Simulation summary

Sc(Nb) in NbVO5 (space group Pnma, no. 62) (1 out of 4) was studied in r²SCAN, where its total spin moment per cell equals 2 μ_B and its max. atomic spin moment m_s equals 0.485 μ_B. Within r2SCAN+SOC, neutral Ge(Zn) (8-fold site) in Ru4Zn2SnGe (space group P4/mmm, no. 123) (32-atom supercell, referenced to the pure elements) (remark: doubtful: it includes the strain energy of another functional's geometry) is found to have a ΔE_f of -0.67 eV. Within r²SCAN, ordered W0.625Mo0.375 (space group P4/mmm, no. 123) is found to have an a-axis length of 3.162 Å and a cell parameter along the c axis of 12.65 Å. Within HSE, AgGaO2 (space group Pna21, no. 33) is found to have a volume per atom of 13.8 Å3/atom. When it is measured, the volume is 13.59 Å³/atom (293 K, diffraction). The (100) surface of Mg2LaPd2 (space group I4/mmm, no. 139) (10.3 Å thick layer) was studied in PET-OMat-S (machine-learned potential), where its surface energy equals 0.88 J/m^2. The (100) surface of ordered Ca3Ga0.5Al0.5 (space group I4/mmm, no. 139) (5.2 Å thick layer) was studied in HSE, where its work function φ equals 2.87 eV. Within r²SCAN, the (100) surface of RbAu2PSe4 (space group I222, no. 23) (12.8 Å thick layer) is found to have an ionization energy of 4.96 eV. Within GGA-PBEsol, the (100) surface of YNiGe2 (space group Cmcm) (6.1 Å film) is found to have a surface energy of 1.48 J/m^2. The (100) surface of BaSrZnP2 (space group Cmc21) (8.5 Å film) was studied in HSE, where its ionization energy equals 3.46 eV. The (010) surface of BiNbO4 (space group C2/c, no. 15) (11.2 Å thick layer) was studied in HISS+SOC, where its theoretical electronic band gap equals 3.94 eV. In the lab, bulk BiNbO4 (phase not stated) shows a band gap of 3.5 eV. Within r²SCAN, neutral V(Ti) (15-fold site) in Ti3AlO (space group Cmcm, no. 63) (30-atom supercell, referenced to the pure elements) is found to have a ΔE_f of 2.31 eV. The (010) surface of LaCoC2 (space group Amm2, no. 38) (11.3 Å thick layer) was studied in r2SCAN+rVV10, where its surface energy equals 2.04 J/m^2. The (010) surface of Ag2GeSSe2 (space group Cmc21, no. 36) (10.7 Å thick layer) was studied in HSE, where its ionization energy equals 6.01 eV. Mo(W) in WZnAl2 (space group I-4m2, no. 119) (1 out of 9) was studied in GGA-PBEsol, where its ΔE_sub equals -0.69 eV. AlGaSe3 (space group Cc, no. 9) was studied in PBEsol+D3(BJ), where its directionally averaged hole effective mass (harmonic mean) equals 0.522 m_e. The (11-20) surface of B4P2AsSb (space group R3m, no. 160) (5.1 Å thick layer) was studied in r2SCAN+D4, where its surface energy equals 1.64 J/m^2. Within GGA-PBEsol, the (11-20) surface of NbCu2 (space group P6/mmm) (4.2 Å film) is found to have a surface energy of 2.27 J/m^2. Within DFT-LDA, Cu9SbAs2S12 (space group I-42m, no. 121) is found to have an electronic DOS in a window of about ±0.4 eV centered on the Fermi energy of 0.264 states/eV per atom. Within HSE, neutral V(In) in ordered In0.5Ga0.5P (space group R-3m, no. 166) (32-site supercell) is found to have a theoretical E_gap (HOMO-LUMO) of 0.000 eV. Within WC, Au(Ti) (site 2 of 2) in D024 TiPd3 (space group P63/mmc, no. 194) (1 out of 12) is found to have an electronic DOS in a window of about ±0.4 eV centered on the Fermi energy of 0.384 states/eV per atom. Within DFT-LDA, neutral F(i) in CuGaSiO4 (space group I212121, no. 24) (28-site supercell) is found to have a theoretical largest energy gap near the Fermi level of 0.690 eV and a theoretical E_gap (HOMO-LUMO) of 0.000 eV. NiPdF10 (space group P-1, no. 2) was studied in r2SCAN+D3(BJ), where its electronic DOS in a window of about ±0.4 eV centered on the Fermi energy equals 0.623 states/eV per atom, its degree of spin polarisation around E_F equals -74.28 % and its max. atomic spin moment m_s equals 1.314 μ_B. Within GGA-PBEsol, neutral V(Br) in vacancy-ordered double perovskite Cs2TeBr6 (36-atom supercell, referenced to the pure elements) is found to have a ΔE_f of 1.70 eV. Be4Si3CN8 (space group C2, no. 5) was studied in r²SCAN, where its electron effective mass m* equals 0.38 m_e.